DFT results

| crystal | space group | system | theory | remark | result | experimental value |
|---|---|---|---|---|---|---|
| C15 ZrV2 | Fd-3m | - | DFT (PBE) | - | a-axis length 7.358 angstrom; density ρ 6.440 g/cm³; mean nearest-neighbour distance 2.751 angstrom | a = 7.45 Å (diffraction), density = 6.4 g/cm³ |
| trigonal HfSSe | P3m1, No. 156 | +1.5% shear strain between [0001] and [1-100] | optB88-vdW | - | calculated minimum vertical band gap 1.576 eV | - |
| beta-Ga<sub>2</sub>O<sub>3</sub> | C2/m, No. 12 | +2% uniaxial strain along [010], other dimensions held | HSE06@PBE | - | calculated minimum vertical band gap 3.450 eV | unstrained Ga2O3 (β, monoclinic, C2/m): smallest direct gap = 4.76 eV |
| trigonal Al<sub>3</sub>As<sub>2</sub>Sb | P3m1, No. 156 | - | SevenNet-0+D3(BJ) (machine-learned potential) | - | lowest zone-center optical phonon frequency (negative if imaginary) 27.09 cm⁻¹ | - |
| rhombohedral intermetallic WRu<sub>11</sub> | R32, No. 155 | - | GFN1-xTB (tight binding) | without LO-TO splitting | highest-frequency Γ mode without LO–TO splitting 207 cm⁻¹ | - |
| trigonal Na<sub>2</sub>PdC<sub>2</sub> (sodium palladium carbide) | P-3m1, No. 164 | -1.2% biaxial strain in the (0001) plane | PET-OMat-S (machine-learned potential) | - | V/N 18 Å3/atom | - |
| trigonal Pb<sub>3</sub>Si<sub>5</sub> (lead silicide) | P3m1, No. 156 | +1.5% shear strain between [11-20] and [1-100] | rev-vdW-DF2 | - | mean nearest-neighbour distance 2.491 angstrom; minimum distance from Si to its nearest neighbors 2.324 angstrom; maximum distance from Si to its first-shell neighbors 2.348 angstrom | - |
| HfVNbN3 | Imm2 | - | PET-MAD-S 1.6 (machine-learned potential) | - | lowest zone-center optical phonon frequency (negative if imaginary) -149.5 cm⁻¹ | - |
| trigonal Ge<sub>3</sub>C | P3m1, No. 156 | +1.12% shear strain between [11-20] and [1-100] | rev-vdW-DF2 | - | electronic density of states near the Fermi level (within about 0.2 eV) 0.113 states/eV per atom; E(ε) − E(0) 0.347 meV/atom; shearing stress (τ) 0.558 GPa | - |
| orthorhombic In<sub>3</sub>Na<sub>5</sub>O<sub>4</sub> (indium sodium oxide) | Pmm2, No. 25 | -0.5% uniaxial strain along [010] | revPBE | - | V/N 20 Å3/atom | - |
| rhombohedral InBAsSb | R3m, No. 160 | - | PBEsol+D3(BJ) | - | enthalpy of formation 0.3 eV atom⁻¹ | - |
| Fe3Pt2Ni3 | P-4m2 | - | DFT (PBEsol) | doubtful: it includes the strain energy of another functional's geometry | enthalpy of formation -0.1 eV atom⁻¹ | - |
| GeSSe | - | sheet | hybrid DFT (HSE06) | doubtful: the step to a band edge, which was taken from another method's bands, may not hold here | electron affinity χ 5.6 eV | - |
| monoclinic Fe<sub>3</sub>CoB<sub>4</sub> (iron cobalt boride) | Pm, No. 6 | - | RPBE | doubtful: it includes the strain energy of another functional's geometry | enthalpy of formation -0.3 eV atom⁻¹ | - |
| ZnN2H4Te | P21 | - | PET-OMAD-S (machine-learned potential) | - | lowest zone-center optical phonon frequency (negative if imaginary) 40.05 cm⁻¹ | - |
| rubidium-intercalated graphite (RbC<sub>8</sub>) | - | at 16 GPa | LAK | doubtful | electronic density of states near the Fermi level (within about 0.4 eV) 0.151 states/eV per atom | - |